compound	space group	case	theory	remark	result	measured
TiHfCN	P4/mmm	-2.4% biaxial strain in the (100) plane, other dimensions held	WC	-	mean density of states in a window of roughly ±0.2 eV centred on EF 0.293 states/eV per atom; avg. Fermi velocity vF 6.697 10⁵ m/s	-
α-cristobalite SiO2	P43212	+1% strain applied along the [110] axis	Vashishta (force field)	-	elastic strain energy 0.220 meV per atom; longitudinal stress in uniaxial tension (+) or compression (−) 0.510 GPa	-
zinc-blende BP	F-43m	-3% strain applied along the [110] axis	GFN1-xTB (tight binding)	-	elastic strain energy 11.73 meV per atom; longitudinal stress in uniaxial tension (+) or compression (−) -10.71 GPa	-
Cd2Be2S3Te	P3m1	-	LDA	-	cell volume per atom 20 Å³/atom	-
Hf3ZrO8	P1	ε_biax = +1% in the (001) plane	MACE-MPA-0 (machine-learned potential)	-	elastic strain energy 3.163 meV per atom; mean in-plane stress σ∥ (positive = tensile) 4.430 GPa	-
Cu2ZnSnSe4	I-42m	+0.8% uniaxial strain along [100]	r²SCAN	-	cell volume per atom 23 Å³/atom	unstrained Cu2ZnSnSe4 (I-42m): volume = 22.93 Å³/atom (diffraction)
Zn3O2Te	Imm2	-	PW91	doubtful: it includes the strain energy of another functional's geometry	formation enthalpy -1.0 eV/atom	-
GeTiO3	-	2D form	LDA	-	E_vac − E_CBM 4.1 eV	-
AlTaO4	C2/c	-	MACE-MPA-0 (machine-learned potential)	doubtful	relative energy E_rel (reference: P-4m2 structure) -140.7 meV per atom	-
AsVO4	Cmcm	-	GGA-PBE	-	net magnetic moment μ 0.3 μ_B/atom	-
Cu2NiSn	Fm-3m	-	GGA-PBE	-	unit cell dimension a 6.083 Å; mass per unit volume 8.984 g/cm^3; mean nearest-neighbour distance 2.634 Å	a = 5.958 Å (Cu2MnAl type)
CdMnO2	C2/m	+1.6% strain applied along the [100] axis	PET-OMat-S (machine-learned potential)	doubtful	elastic strain energy 1.278 meV per atom; longitudinal stress in uniaxial tension (+) or compression (−) 2.113 GPa	-
ZrHf2C3	P-3m1	-	revPBE	doubtful: it includes the strain energy of another functional's geometry	formation enthalpy -1.0 eV/atom	-
NaCuPdH4	I-4m2	-	SCAN	doubtful	mean density of states in a window of roughly ±0.2 eV centred on EF 0.042 states/eV per atom	-
TaWSe2Te2	P3m1	-	rev-vdW-DF2	-	formation enthalpy -0.4 eV/atom	-
NiAgCo2	P4/mmm	-	GGA-PBE	-	mass per unit volume 9.347 g/cm^3; mean nearest-neighbour distance 2.569 Å; unit cell dimension a 3.634 Å; unit-cell edge length c 3.827 Å; avg. NN distance at the Co site (12 neighbors) 2.616 Å	-
TiWO5	Pmn21	-	MACE-MPA-0 (machine-learned potential)	-	bulk modulus B0 146 GPa	-
B2NP	P-6m2	-	rev-vdW-DF2	-	G_VRH 42.73 GPa; Young's modulus (Voigt–Reuss–Hill average) 110.5 GPa; c11 436.7 GPa; c12 230.0 GPa; c13 -1.04 GPa; c33 29.97 GPa	-
CdZnTe2	P3m1	+1% biaxial strain in the (0001) plane, other dimensions held	PET-MAD-S 1.6 (machine-learned potential)	without LO-TO splitting	highest-frequency Γ mode without LO–TO splitting 171 cm^-1	-
VWN2Se2	P4mm	lattice fixed to that of SnWN2Se2	PBE+D3(BJ)	-	mean nearest-neighbour distance 2.067 Å; avg. NN distance at the V site (4 neighbors) 1.994 Å	-
GeCr2SiSe6	R3	-	rVV10	-	lowest q = 0 optical phonon frequency ν_opt (minus sign if imaginary) 97.79 cm^-1	-
B2 NiAl	Pm-3m	ε_biax = -2% in the (110) plane	MS2	-	cell volume per atom 11 Å³/atom	unstrained NiAl (Pm-3m): volume = 11.96 Å³/atom (diffraction)
WMoS2Se2	P3m1	+1% biaxial strain in the (0001) plane, other dimensions held	GFN1-xTB (tight binding)	-	average electron effective mass 0.91 m_0	-
AlBNAs	P-6m2	lattice fixed to that of AlBNP	HSE	-	computed minimum vertical band gap 1.173 eV	-
TiCrP	P-62m	-	LDA	-	mean density of states in a window of roughly ±0.2 eV centred on EF 0.532 states/eV per atom	-
Zr4TaC5	I4/mmm	+1.6% uniaxial strain along [100]	GGA-PBE	-	mean density of states in a window of roughly ±0.2 eV centred on EF 0.201 states/eV per atom	-
15R-ZnS	R3m	+6.75% shear strain between [11-20] and [1-100]	GGA-PBEsol	-	mean nearest-neighbour distance 2.310 Å; shortest Zn nearest-neighbour distance 2.310 Å; maximum distance from Zn to its first-shell neighbors 2.336 Å	-
Li5ClBr4	I4/mmm	-	PBEsol+D3	-	average electron effective mass 0.32 m_0	-
Ga2S2Te	I41md	ε_biax = +2.4% in the (001) plane	GGA-PBEsol	-	total (electronic + ionic) dielectric constant 10	-
ZrGeSi4N8	R3m	-1% biaxial strain in the (11-20) plane	GGA-PBE	-	unit-cell edge length c 14.19 Å; mass per unit volume 4.809 g/cm^3; mean nearest-neighbour distance 1.862 Å; shortest Si nearest-neighbour distance 1.753 Å; maximum distance from Si to its first-shell neighbors 1.996 Å; lattice strain perpendicular to the (11-20) planes 0.527 %	-
Hf3TiS8	-	sheet, -1% biaxial strain in its plane	GGA-PBEsol	-	lowest q = 0 optical phonon frequency ν_opt (minus sign if imaginary) -57.73 cm^-1	-
In7AlP2As6	Pm	under 4 GPa pressure	GGA-PBE	-	maximum distance from In to its first-shell neighbors 2.630 Å; ΔV/V0 -6.391 %	-